How well do first-principles methods describe FeB2 (P6/mmm)?

Volume. Measurements give 8.12 Å³/atom (diffraction). Calculations give 7.054 Å³/atom with DFT-PBEsol, 7.074 Å³/atom with MACE-MPA-0 (machine-learned potential), 7.29 Å³/atom with CHGNet 0.3.0 (machine-learned potential), 7.399 Å³/atom with optB88-vdW, 7.249 Å³/atom with SevenNet-l3i5 (machine-learned potential), 7.184 Å³/atom with SevenNet-0 (machine-learned potential), 7.283 Å³/atom with PET-OMat-S (machine-learned potential), 7.51 Å³/atom with DFT (r2SCAN), 7.152 Å³/atom with WC, 7.31 Å³/atom with rVV10, 7.151 Å³/atom with OFR2 and 6.813 Å³/atom with DFT (LDA).

Lattice constant a. In the lab it is 3.045 Å (diffraction). Calculations give 3.033 Å with DFT-PBEsol.

Lattice constant c. Measurements give 3.035 Å (diffraction). Calculations give 2.655 Å with DFT-PBEsol.